Computed values

Formula & Space group & Case & Functional & Result & experiment \\
\hline
B2FeNi & Amm2 & (010) face, 4.3-Å-thick slab & PET-OMat-S (machine-learned potential) & γ_surf 2.84 J/m^2 & - \\
In & Im-3m & - & LDA & volume per atom 24.7 Å3/atom & In (I4/mmm): volume = 26.14 Å³/atom (diffraction) \\
Ca2Ti2MnO8 & C2/m & (110) surface, 10.4 Å film & optB88-vdW & magnetization M 0.23 μB/atom & - \\
Y4Bi2NbSbO14 & C2/m & - & SevenNet-l3i5+D3(BJ) (machine-learned potential) & Voigt–Reuss–Hill shear modulus 73.83 GPa; isotropic Young's modulus in the Voigt–Reuss–Hill (VRH) scheme 190.4 GPa; highest zone-center phonon frequency of the computed cell 882.2 1/cm & - \\
Bi2NiPdY2 & R3m & substitutional cobalt impurity at the nickel site, 1 in every 4 substituted & PBEsol & calculated HOMO-LUMO gap 0.000 eV & - \\
HfS4Ti & P-3m1 & substitutional tin impurity at the titanium site, 1 in every 4 substituted & LDA & calculated HOMO-LUMO gap 0.000 eV & - \\
CuAl2-type Ta2Ni & I4/mcm & (101) surface, 5.7 Å film & PBE & density of states N(E) averaged over approximately EF ± 0.2 eV 1.183 states/eV per atom & - \\
AlGaHf4Zr2 & Pmm2 & - & r²SCAN & average distance d_avg from Ga to the 12 nearest atoms 3.073 Å & - \\